Compound & Space group & System & Method & Remark & Result & observed \\
\hline
δ-GaSe & - & uniaxially strained by +1.2% along [1-100] & DFT-LDA & - & calculated min. direct gap 0.705 eV & GaSe (P63mc): band gap = 3.0 eV (film, 2 layers, 77 K, scanning tunnelling spectroscopy) \\
Sr2CoO3Cl & P4/nmm & no spin & HISS & - & calculated min. direct gap 3.576 eV; energy relative to the ferromagnetically initialized state -265.5 meV per Co atom & - \\
CdInGaGeN$_4$ & I-4, #82 & uniaxially strained by -2% along [100] & DFT (PBEsol) & - & calculated min. direct gap 0.638 eV & - \\
C$_8$H$_4$N$_2$S$_2$ & P2$_1$/c, #14 & at p = 3 GPa & M08-SO & - & calculated min. direct gap 6.071 eV & - \\
W2MoS4Se2 & P-6m2 & - & TASK & - & calculated min. direct gap 1.279 eV & - \\
C3H6NSb & C2/c & at 4 GPa & HSE06+D3(BJ) & - & calculated min. direct gap 4.107 eV & - \\
ilmenite-type MgGeO$_3$ & R-3, #148 & [1-100] axis strained by -1.5%, remaining dimensions unchanged & mBJ & - & calculated min. direct gap 6.425 eV & unstrained MgGeO3 (Pbca): optical gap = 5.68 eV (polycrystal, 295 K, diffuse reflectance) \\
AuBa2N & R3m & - & HSE06 hybrid DFT & - & calculated min. direct gap 1.405 eV & - \\
Ag$_2$Mo$_2$O$_7$ & P-1, #2 & -2% biaxial strain parallel to (100) & r²SCANh & - & calculated min. direct gap 3.129 eV & unstrained Ag2Mo2O7 (P-1): smallest direct gap = 2.71 eV (diffuse reflectance) \\
SnSiO$_3$ & Cmcm, #63 & - & vdW-DF & doubtful: it relaxed to a cell whose proportions differ from the given one's by over 8% & calculated min. direct gap 0.497 eV & - \\
GaScAl2N4 & I-4m2 & - & r²SCANh & - & calculated min. direct gap 3.248 eV & - \\
La4Cu4O4SSe3 & P4mm & - & r2SCAN meta-GGA & - & calculated min. direct gap 1.899 eV & - \\
Li4Sr4Bi3Sb & I4mm & +0.75% uniaxial strain along [100] & GW (G0W0 from r²SCAN) & - & calculated min. direct gap 1.489 eV & - \\
CsRb$_2$CdF$_5$ & Immm, #71 & -2.25% equibiaxial strain in (100), other strain components zero & HSE06 hybrid DFT & - & calculated min. direct gap 6.546 eV; strain energy 6.696 meV/atom; average in-plane stress (tensile positive) -2.068 GPa & - \\
TaNaI6 & C2/m & - & DFT-LDA & - & calculated min. direct gap 1.020 eV & - \\
Ga$_6$BAs$_7$ & R3m, #160 & - & HSE06 hybrid DFT & - & calculated min. direct gap 0.648 eV & - \\
MgCd$_5$Se$_6$ & P-62m, #189 & in the Ca$_5$MgSe$_6$ lattice & HSE06 hybrid DFT & - & calculated min. direct gap 1.226 eV & - \\
C$_{12}$H$_{16}$CdN$_2$S$_8$ & C2/m, #12 & -0.8% biaxial strain parallel to (010) & r²SCAN+rVV10 & - & calculated min. direct gap 1.578 eV & - \\
Pb4ZnS2Se3 & R-3m & - & HSE12s+SOC & - & calculated min. direct gap 0.206 eV & - \\
Lu$_2$Zr$_2$S$_7$ & Fd-3m, #227 & - & DFT-LDA & - & calculated min. direct gap 0.317 eV & - \\
CdSe & P4$_2$/mnm, #136 & +3% biaxial strain parallel to (100) & PBE0 & - & calculated min. direct gap 1.952 eV & unstrained CdSe (hexagonal, P63mc): band gap = 1.8 eV \\
ordered PtSe$_{0.125}$S$_{0.875}$ & P1, #1 & uniaxially strained by +1.6% along [010] & Hartree-Fock & - & calculated min. direct gap 9.297 eV & - \\
Ge$_2$Bi$_2$Te$_5$ & - & 2D sheet & HSE12s & - & calculated min. direct gap 1.228 eV & - \\
In3Ga5Se5S3 & P3m1 & -1.5% biaxial strain in the (0001) plane & HSE06+D3(BJ) & - & calculated min. direct gap 2.004 eV & - \\